{"formula": "thortveitite-type scandium digermanate", "sg": "C2/m", "xc": "r2SCAN+rVV10", "theoretical bandgap [eV]": 5.11}
{"formula": "CuSr2O2Br", "sg": "R-3m", "xc": "derived from HSE06, and from the study of self-trapping (r2SCAN, with the carrier's self-interaction removed), with any spin-orbit correction", "theoretical bandgap with any SOC correction, minus the depth of the hole polaron level [eV]": 3.05}
{"formula": "InSbSe", "sg": "Pnma", "xc": "r²SCAN", "G [GPa]": 16, "E [GPa]": 39}
{"formula": "NiLa2Sb2", "sg": "P6_3/mmc", "xc": "r2SCAN+rVV10", "net magnetization [μ_B/atom]": 0.00}
{"formula": "SnZnCu2Te2Se2", "sg": "C2", "xc": "r2SCAN+rVV10", "remark": "35% if the elements aren't told apart", "relative area of the most exposed facet family in the Wulff construction [%]": 19}
{"formula": "CuAu-ordered Ga2AsP(112) surface", "xc": "r2SCAN+rVV10", "γ_surf [J/m^2]": 0.94}
{"formula": "Zn2SrP2", "sg": "P-3m1", "xc": "an optimally tuned hybrid with spin-orbit coupling", "theoretical bandgap [eV]": 1.50, "measured": "optical gap = 1.7 eV (an indirect gap, at an unstated temperature, from a diffuse-reflectance Tauc plot, on a powder)"}
{"formula": "Al7Ba2Si(100) surface", "sg": "P4mm", "xc": "r²SCAN", "γ_surf [J/m^2]": 0.79}
{"formula": "Cd2CaTe3", "sg": "Cc", "xc": "r2SCAN+rVV10", "net magnetization [μ_B/atom]": 0.00}
{"formula": "Zn4CdS5", "sg": "R3m", "xc": "DD-r2SCANH with spin-orbit coupling", "DD-r2SCANH minimum direct gap minus fundamental gap [eV]": 0.00}
{"formula": "Zr5Ge3", "sg": "P63/mcm", "case": "(10-10) surface", "xc": "the study of adsorption in HSE06 (starting from r2SCAN's structures)", "HSE06 adsorption energy of O [eV]": -3.539}
{"formula": "MgRb4Br6(11-20) surface", "sg": "R-3c", "xc": "r2SCAN+rVV10", "γ_surf [J/m^2]": 0.22}